Calculated properties

Calculations on NaRhSe2 [P-3m1] with PET-OMat-S (machine-learned potential) yield a volume per atom of 21 Å³ per atom.
Calculations on trigonal WBaF6 [P312] with PBEsol yield a volume per atom of 19 Å³ per atom.
With PBE0, we obtain for orthorhombic GaIn4AsSb4 [Imm2] (at p = 4.5 GPa) a volume per atom of 30 Å³ per atom.
With MACE-MPA-0 (machine-learned potential), we obtain for CsTlLi2Sn2S4 [Cm] a volume per atom of 30 Å³ per atom.
With HSE06, we obtain for rhombohedral Au4SiP [R-3m] a volume per atom of 18 Å³ per atom.
Calculations on orthorhombic Sn3NiRe2 [Cmmm] with PBEsol yield a volume per atom of 19 Å³ per atom.
Calculations on ω-tungsten diboride with r²SCAN+rVV10 yield a volume per atom of 9 Å³ per atom. When it is measured, the volume is 8.91 Å³/atom (diffraction).
With Tersoff (force field), we obtain for tetragonal GeSi2 [I-4m2] (-2.4% [001] uniaxial strain) a volume per atom of 21 Å³ per atom.
With SevenNet-0 (machine-learned potential), we obtain for monoclinic Zn2MgSbAs [C2/m] a volume per atom of 22 Å³ per atom.
With MACE-MPA-0 (machine-learned potential), we obtain for Cu2GeS3 [Imm2] (-0.75% uniaxial strain along [010]) a volume per atom of 19 Å³ per atom.
Calculations on rhombohedral Al4NiLaGe2 [R-3m] with r²SCAN yield a volume per atom of 19 Å³ per atom.
Calculations on RbC [P-62m] with r²SCAN yield a volume per atom of 27 Å³ per atom.
Calculations on orthorhombic Cu2AuAgCa2Si4 [C222] with mBEEF yield a volume per atom of 17 Å³ per atom.
Calculations on trigonal Al3PSb2 [P3m1] with PBEsol yield a volume per atom of 26 Å³ per atom.
With rVV10, we obtain for monoclinic Sn2Ge2SSe3 [Pm] (under biaxial strain of +2% in the (001) plane) a volume per atom of 27 Å³ per atom.
With PBEsol+U, we obtain for MgZn3Te4 [P-4m2] a volume per atom of 29 Å³ per atom.
With r²SCAN, we obtain for tetragonal AuMoTiHf [P4mm] a volume per atom of 18 Å³ per atom.
Calculations on rhombohedral NaIH6 [R-3m] with PBEsol (remark: doubtful) yield a volume per atom of 19 Å³ per atom.
With PET-OMAD-S (machine-learned potential), we obtain for tetragonal Mg2Cd3SeTe4 [I-4m2] (at p = 2 GPa) a volume per atom of 31 Å³ per atom.
Calculations on tetragonal Zn2AuCaSi [I4mm] (-2.4% [100] uniaxial strain) with r²SCAN+SOC yield a volume per atom of 18 Å³ per atom.
With PET-OMat-S (machine-learned potential), we obtain for monoclinic AgZn3YBa [Cc] a volume per atom of 25 Å³ per atom.
With r²SCAN+SOC, we obtain for cubic WZr [Fd-3m] a volume per atom of 18 Å³ per atom.
Calculations on orthorhombic PtPd5Ge3 [Amm2] with r²SCAN yield a volume per atom of 15 Å³ per atom.
Calculations on scheelite-type hafnium germanate (-1.2% [100] uniaxial strain) with r²SCAN yield a volume per atom of 10 Å³ per atom. Experimentally, unstrained HfGeO4 (I41/a) has a volume of 10.34 Å³/atom (diffraction).